Computed values

formula; space group; case; method; computed Eg (direct) [eV]; lab value
Si2CO2; I-4m2, tetragonal; atomically thin sheet, 1L nanosheet; HSE06@PBE; 4.063; -
NaHFCl; R3m; (11-20) surface, 6.1 Å film; PBE0@PBE; 6.878; -
MgZnO2; R-3m, rhombohedral; (10-10) face, 5.3 Å thin film; PBE; 1.039; MgZnO2 (alloy, P63mc): band gap = 4.5 eV (film)
NaI; -; (110) film, about 11 Å thick, with Ag for the outermost Na; PBEsol+D3(BJ); 1.851; -
cuprite (Cu2O); -; (1 1 1) face, 9.8 Å thin film; HSE06; 1.894; bulk Cu2O (Pn-3m): band gap = 2.0 eV (bulk)
1T-SnSe2; -; -; TPSS; 0.906; smallest direct gap = 1.62 eV (optical measurement)
rocksalt ZnO; -; -; HSE06; 3.957; ZnO (P63mc): band gap = 3.2 eV (bulk)
BiSbSeTe2; Pm, monoclinic; atomically thin sheet, 1L nanosheet; PBE+D3; 1.116; -
InGaSeTe; R3m, rhombohedral; -; HSE06@PBE; 1.059; -
GeSnO4; P2_1/c, monoclinic; (0 0 1) face, 10.3 Å thin film; r²SCAN; 1.691; -
Al4PAsSb2; R3m, rhombohedral; -; HSE06; 1.111; -
ScGaN2; P3m1, trigonal; -; HSE06; 3.564; -
monoclinic Ga2S3; Cc; (010) surface, 13.1 Å film; HSE06@PBE; 2.731; bulk Ga2S3 (Cc): band gap = 2.8 eV
PbSO3; P2_1/m, monoclinic; (0 1 0) face, 10.6 Å thin film; HSE06@PBE; 4.238; -
Be2PI; R3m, rhombohedral; -; HSE06; 3.257; -
CdZn2Te3; P3m1, trigonal; -; PBE+D3; 1.013; -
Ga3PAs2; Imm2, orthorhombic; (1 0 0) face, 5.9 Å thin film; HSE06@PBE; 1.392; -
chalcopyrite AgGaS2; I-42d, tetragonal; -; LDA; 0.826; band gap = 2.64 eV (300 K, direct, absorption)
2H-AuAlO2; -; (10-10) face, 10.2 Å thin film; HSE06@PBE; 2.320; -
GeSiO4; Cmmm, orthorhombic; (1 0 0) face, 6.1 Å thin film; PBE0@PBE; 6.052; -
CdPbO2; P4mm, tetragonal; atomically thin sheet, N = 4 layers; PBE0@PBE; 3.611; -
InGaTe2; Pm; sheet, 1 layer; r2SCAN+rVV10; 1.847; -
wurtzite ZnS; P6_3mc, hexagonal; -; HSE06@PBE; 3.229; band gap = 3.91 eV (2H, 2 K, gap at Gamma)
AlNbO4; Pbcn; (010) surface, 5.6 Å film; r2SCAN+D3(BJ); 4.431; -